Simulation summary

Within CHGNet 0.3.0 (machine-learned potential), Sr3PBi in Pm-3m is found to have a volume of 38.3 Å³/atom.
trigonal MoW$_2$S$_6$ in P3m1 ((0001) in-plane biaxial strain of +3%, no out-of-plane cell relaxation) was studied in rVV10 (remark: without LO-TO splitting), where its highest zone-center phonon equals 427 cm-1.
Within PET-OMat-S (machine-learned potential), Cu3Mg2CdSb4 in P-42m is found to have a lowest optical phonon at the zone centre (negative if imaginary) of -27.18 cm⁻¹.
Within MACE-MPA-0 (machine-learned potential), tetragonal double perovskite GaSr$_2$SbO$_6$ is found to have a formation energy of -2.38 eV/atom.
cubic perovskite AlYO$_3$ in Pm-3m was studied in PBEsol, where its elastic constant C44 equals 153.0 GPa, its Poisson's ratio (Hill average) equals 0.221, its longitudinal speed of sound in a polycrystal equals 8.693 km/s, its transverse speed of sound in a polycrystal equals 5.202 km/s and its elastic Debye temperature equals 797.1 K. As measured, AlYO3 (perovskite structure, Pnma) has a longitudinal speed of sound of 8.12 km/s (polycrystal) and a transverse speed of sound of 4.57 km/s (polycrystal).
orthorhombic Si$_2$GeO$_6$ in C222 was studied in WC, where its computed band gap equals 4.36 eV.
Within SevenNet-l3i5 (machine-learned potential), C15 ScIr2 in Fd-3m is found to have a volume of 17.0 Å³/atom. When it is measured, the volume is 16.53 Å³/atom (diffraction).
Within PBE+D3(BJ), hexagonal Ba$_3$Ge in P6$_3$/mcm is found to have a formation energy of -0.18 eV/atom.
Within PBEsol, trigonal AlBN$_2$ in P3m1 (-1.5% isotropic strain within the (0001) plane) is found to have an energy relative to the unstrained cell of 6.740 meV/atom and a mean in-plane stress, positive in tension of -8.899 GPa.
Within PBEsol, RuIrCo in P3m1 (-2.25% biaxial strain in the (0001) plane, other dimensions held) is found to have a density of states within about 0.4 eV of the Fermi level of 1.152 states/eV per atom, a largest spin moment on one atom of 1.153 μB, an energy relative to the unstrained cell of 36.07 meV/atom and a mean in-plane stress, positive in tension of -21.25 GPa.
Within PBEsol, hexagonal Ag$_3$La$_3$Si$_2$Ge in P-6 (-0.5% isotropic strain within the (0001) plane) is found to have an energy relative to the unstrained cell of 0.470 meV/atom and a mean in-plane stress, positive in tension of -0.552 GPa.
Within r2SCAN, orthorhombic TaCrO$_4$ in Cmmm (-3% isotropic strain within the (001) plane) is found to have a largest spin moment on one atom of 2.850 μB.
Within SCAN, Cu2CoGa in Fm-3m is found to have a magnetic moment of 0.37 μB/atom.
Within MEAM (force field), hcp Co in P6$_3$/mmc ((0001) in-plane biaxial strain of +1.6%, no out-of-plane cell relaxation) is found to have a lowest optical phonon at the zone centre (negative if imaginary) of 156.0 cm⁻¹.
Within PBEsol, rhombohedral Ag$_2$Ba$_3$ in R-3 is found to have a volume of 38.9 Å³/atom.
wurtzite InSb (Cmc2₁ starting structure) was studied in PBE, where its elastic Debye temperature equals 186.4 K. Experimentally, InSb (zincblende, F-43m) has a Debye temperature of 200 K (0 K).
Within RPBE, a nanosheet of ZnCd$_3$Br$_8$ is found to have an electron affinity of 3.25 eV.
Within PBE+D3(BJ), a nanosheet of Sn$_2$SSe$_2$Te (remark: doubtful) is found to have a work function of 5.06 eV.
Within r2SCAN, tetragonal RuTiPb$_2$O$_6$ in P4/mmm is found to have a magnetic moment of 0.20 μB/atom.
PbAs2S4 in Pnma (at 2 GPa) was studied in PET-OMat-S (machine-learned potential), where its volume equals 22.1 Å³/atom. Experimentally, PbAs2S4 (Pnma) at ambient pressure has a volume of 23.16 Å³/atom (diffraction).
cubic FeCo in Pm-3m (uniaxial strain ∥ [111]: +2%) was studied in PBEsol, where its magnetic moment equals 2.22 μB/atom. In experiments on unstrained FeCo (Pm-3m), the saturation moment per atom is 2.5 μB (0 K).
AgCuAl2 in P-6m2 (-1% biaxial strain in the (0001) plane) was studied in PBEsol (remark: without LO-TO splitting), where its highest zone-center phonon equals 294 cm-1.
Within PBE0, cubic PbSnSr$_2$O$_6$ in Fm-3m is found to have a computed smallest direct gap of 2.046 eV.
Co2Cu in I4/mcm (at 3 GPa) was studied in PBE, where its magnetic moment equals 1.12 μB/atom.
YScB4N6 in Cm was studied in PBEsol (remark: doubtful), where its hole mass (harmonic mean over directions) equals 0.874 m_e.
monoclinic B$_4$As$_3$Sb in Cm ((001) in-plane biaxial strain of -3%, no out-of-plane cell relaxation) was studied in LDA, where its energy relative to the unstrained cell equals 30.19 meV/atom and its mean in-plane stress, positive in tension equals -11.87 GPa.
orthorhombic CdMgHF$_3$ in Cmcm (pressurized to 12 GPa) was studied in PBEsol, where its volume equals 11.0 Å³/atom.
Within PBEsol, a sheet of Ge2SSe (+1% biaxial strain in its plane) is found to have a hole mass (harmonic mean over directions) of 0.207 m_e, an energy relative to the unstrained cell of 1.417 meV/atom and a mean in-plane stress, positive in tension of 0.652 N/m.
tetragonal Mn$_2$HfSr$_3$O$_9$ in P4mm (-2.25% isotropic strain within the (001) plane) was studied in LDA+U, where its density of states within about 0.4 eV of the Fermi level equals 0.250 states/eV per atom and its largest spin moment on one atom equals 3.009 μB.
Within PET-OMat-S (machine-learned potential), TiAuLi2 in P4/mmm is found to have a formation energy of -0.04 eV/atom.
Within PET-MAD-S 1.6 (machine-learned potential), monoclinic SiGe$_2$N$_4$ in P2$_1$/m is found to have a volume of 11.6 Å³/atom.
LiSrNb2O6 in Cmmm was studied in LAK, where its density of states within about 0.2 eV of the Fermi level equals 0.188 states/eV per atom.